DFT results

- CuSrF₄ [I4/mcm]: DFT-LDA largest on-site spin moment 0.648 Bohr magnetons
- Zr4Zn3AgIn4 [Imm2]: DFT (PBEsol) formation energy per atom -0.30 eV/atom
- Ga₂MnBaGe [P4/mmm]: r2SCAN meta-GGA cell length a 4.737 Å, lattice parameter c 4.637 Å, crystal density 6.452 g/cm^3, nearest-neighbor distance averaged over all atoms 2.538 Å, shortest Ba nearest-neighbour distance 3.314 Å, maximum first-shell bond length around barium 3.350 Å
- cubic ZrN, under biaxial strain of -0.8% in the (111) plane: r2SCAN-L mean atomic volume 12.0 A^3/atom; vs measured: unstrained ZrN (Fm-3m): volume = 11.99 Å³/atom (diffraction)
- SnYZn₂N [P4/mmm]: PET-OMat-S (machine-learned potential) formation energy per atom -0.31 eV/atom
- Zr₂CSb [P6₃/mmc]: MACE-MPA-0 (machine-learned potential) mean atomic volume 17.8 A^3/atom
- Fr2AgGaF6 [Fm-3m], +1.5% biaxial strain in the (111) plane: PET-MAD-S 1.6 (machine-learned potential) mean atomic volume 18.4 A^3/atom
- GaRh₂Mn [Fm-3m], +0.75% strain applied along the [001] axis: HSE06 hybrid DFT electronic density of states near the Fermi level (within about 0.2 eV) 0.264 states/eV per atom, DOS spin polarization near E_F 2.57 %, largest on-site spin moment 4.224 Bohr magnetons, total energy per atom referenced to zero strain 0.460 meV per atom, σ_uniaxial (tensile > 0) 1.441 GPa
- In₇P₃AsSb₃ [R3m]: PET-MAD-S 1.6+D3(BJ) (machine-learned potential) mean atomic volume 29.4 A^3/atom
- IrMo₂Ti [F-43m]: MS1 formation energy per atom -0.34 eV/atom
- Ba3SSe2 [C2/c], on the lattice of Pb3SSe2: r2SCANh theoretical lowest direct bandgap 2.353 eV
- AuCuPb₂O₄ [P4/mmm]: DFT (PBEsol) (remark: without LO-TO splitting) highest Γ-point phonon frequency 675 cm⁻¹
- Bi₃Sn₂Zn₂As [C2]: DFT-LDA electronic density of states near the Fermi level (within about 0.2 eV) 0.050 states/eV per atom
- Ca4TiN4 [P-1]: BLYP+U theoretical band-gap energy 1.73 eV
- γ-MoC [P-6m2], under biaxial strain of +3% in the (10-10) plane: AM05 electronic density of states near the Fermi level (within about 0.2 eV) 0.231 states/eV per atom, average band velocity magnitude at E_F 5.115 10⁵ m/s
- Pb₂SnO₄ [P1]: r2SCAN+rVV10 lowest q = 0 optical phonon frequency ν_opt (minus sign if imaginary) 52.03 cm⁻¹
- V2SSe2Te [P3m1]: HISS theoretical band-gap energy 0.00 eV
- alpha-AlNaO₂ [R-3m]: MACE-MPA-0 (machine-learned potential) formation energy per atom -2.65 eV/atom; vs measured: AlNaO2 (Pna21): formation enthalpy = -1137.3 kJ/mol (298 K)
- AuK₃CsCl₃ [Pm-3m], under biaxial strain of +1.5% in the (111) plane: PET-OMat-S (machine-learned potential) total energy per atom referenced to zero strain 0.982 meV per atom, average of the two in-plane principal stresses (tension taken as positive) 0.274 GPa
- HgLiKTe₂ [I-4m2]: DFT (PBEsol) elastic constant C13 12.31 GPa, elastic constant C33 38.16 GPa, elastic constant C44 4.07 GPa, ν (Hill average) 0.334, speed of sound (longitudinal, polycrystalline) 2.433 km s⁻¹, aggregate shear-wave velocity V_S 1.215 km s⁻¹
- Na₄K₂Rb₂SeS₃ [I4mm]: r2SCAN+D4 direction-averaged optical dielectric constant 3.342, direction-averaged n(0) 1.828, n_e − n_o 0.003
- MoNbGe₂Si₂ [Amm2]: r2SCAN meta-GGA (remark: without LO-TO splitting) highest Γ-point phonon frequency 341 cm⁻¹
- In₂Ca₃O₆ [I4/mmm], external pressure of 6 GPa: DFT (PBEsol) (remark: without LO-TO splitting) highest Γ-point phonon frequency 719 cm⁻¹
- In3Ga2AsP4 [R3m]: PET-MAD-S 1.6 (machine-learned potential) formation energy per atom -0.38 eV/atom
- LiCsSO₄ [F-43m]: MACE-MPA-0 (machine-learned potential) lowest q = 0 optical phonon frequency ν_opt (minus sign if imaginary) 46.25 cm⁻¹
- ScGaCO [R-3m]: DFT-LDA harmonic average of the effective mass of holes over crystal directions 0.290 m_e
- TiW₂Si₂C₅ [P3m1]: r2SCAN meta-GGA formation energy per atom 0.13 eV/atom
- Ga₃CdRh₂ [Fmmm]: DFT (PBEsol) (remark: without LO-TO splitting) highest Γ-point phonon frequency 295 cm⁻¹
- Rh₂Re [Cmcm], external pressure of 7.5 GPa: DFT (PBEsol) electronic density of states near the Fermi level (within about 0.2 eV) 0.611 states/eV per atom
- Heusler Co₂FeGe: DFT-LDA electronic density of states near the Fermi level (within about 0.2 eV) 1.491 states/eV per atom, average band velocity magnitude at E_F 1.836 10⁵ m/s, DOS spin polarization near E_F -71.62 %, largest on-site spin moment 2.549 Bohr magnetons
- SnAg₂CoSe₄ [I-4]: TASK (remark: not the ground state) theoretical band-gap energy 0.59 eV
- AlAu₂Zr [P6₃/mmc]: EAM (force field) mean atomic volume 20.2 A^3/atom